{"formula": "(10-10) wurtzite aluminum phosphide surface", "sg": "P63mc", "case": "film thickness 10.0 Å", "xc": "DFT-PBEsol", "ionization energy [eV]": 5.7}
{"formula": "(100) rutile titanium dioxide surface", "case": "film thickness 13.8 Å", "xc": "LAK", "ionization energy [eV]": 8.1, "measured": "TiO2 (P42/mnm): ionisation energy = 7.67 eV (single crystal, (110) face, UPS work function plus XPS valence-band edge)"}
{"formula": "(100) monoclinic In3PAs2 surface", "sg": "C2", "case": "film thickness 6.3 Å", "xc": "SCAN", "ionization energy [eV]": 5.1}
{"formula": "(010) monoclinic TaNbO5 surface", "sg": "P21/m", "case": "film thickness 9.6 Å", "xc": "DFT-PBEsol", "ionization energy [eV]": 6.2}
{"formula": "(001) B1 potassium chloride surface", "case": "film thickness 12.4 Å", "xc": "PBE+D3(BJ)", "ionization energy [eV]": 6.2, "measured": "KCl (Fm-3m): ionisation energy = 8.6 eV (slow-electron absorption)"}
{"formula": "(010) orthorhombic ordered Si0.5Ge0.5 surface", "sg": "Imm2", "case": "12.9 Å slab, dangling bonds saturated with H", "xc": "SCAN", "ionization energy [eV]": 4.6}
{"formula": "orthorhombic ordered Sn0.5Ge0.5Se", "sg": "Pmc21", "case": "2D form, layer count 3", "xc": "MS2", "remark": "doubtful", "ionization energy [eV]": 3.9}
{"formula": "(110) cubic aluminum antimonide surface", "case": "film thickness 8.7 Å", "xc": "DFT-PBE", "ionization energy [eV]": 4.9, "measured": "ionisation energy = 5.22 eV (single crystal, (110) face, 2e+17 carriers per cm³, 300 K, p-type, photoemission threshold)"}
{"formula": "cubic SrF2", "sg": "Fm-3m", "case": "(111) surface, 6.6 Å film", "xc": "DFT-PBEsol", "ionization energy [eV]": 7.7, "measured": "SrF2 (Fm-3m): ionisation energy = 10.96 eV (printed as work function, counted from valence band top)"}
{"formula": "(10-10) trigonal Cd5MgS5Se surface", "sg": "P31m", "case": "film thickness 12.4 Å", "xc": "DFT-PBEsol", "ionization energy [eV]": 6.1}
{"formula": "(001) tetragonal WRuO4 surface", "sg": "P-421m", "case": "film thickness 5.7 Å", "xc": "DFT-PBEsol", "ionization energy [eV]": 5.3}
{"formula": "(100) monoclinic ordered PbSe0.6Te0.4 surface", "sg": "C2/m", "case": "film thickness 19.4 Å", "xc": "DFT-PBE", "ionization energy [eV]": 4.7}